Simulation summary

tetragonal BeCa<sub>2</sub>N<sub>2</sub> (I4/mmm) by HSE06 → magnetic moment 0.00 μB per atom
tetragonal IrMg<sub>2</sub> (I4/mmm) by r²SCAN → formation energy -0.35 eV per atom
Hg4TaCl6 (C2/m) by r2SCAN+rVV10 → width of the clear window above the lowest plasmon 0.00 eV, width of the hyperbolic range of photon energy 2.08 eV, chroma C* 39, lightness L* 73, redness a* 1, yellowness b* 39
gamma-CuBr by r²SCAN → electron effective mass 0.21 electron masses; vs observed: electron mass 0.21 m_e (quoted handbook value)
triclinic Be<sub>2</sub>OsC<sub>6</sub>N<sub>6</sub> (P1) by r2SCAN+rVV10 → calculated band gap 3.90 eV
monoclinic Na<sub>2</sub>Sr<sub>2</sub>Ti<sub>4</sub>VSi<sub>2</sub>O<sub>20</sub>P (C2), start: r²SCAN by G₀W₀@r2SCAN → least direct gap by G0W0 from r2SCAN 5.07 eV, excess of the least direct gap over the band gap by G0W0 from r2SCAN 0.15 eV
orthorhombic Tl<sub>2</sub>Ba (Imma) by linear response in PBEsol → electron-phonon coupling λ 0.34
rock-salt CsI by HSE06 → calculated least direct gap 4.89 eV; vs observed: CsI (Pm-3m): band gap 6.2 eV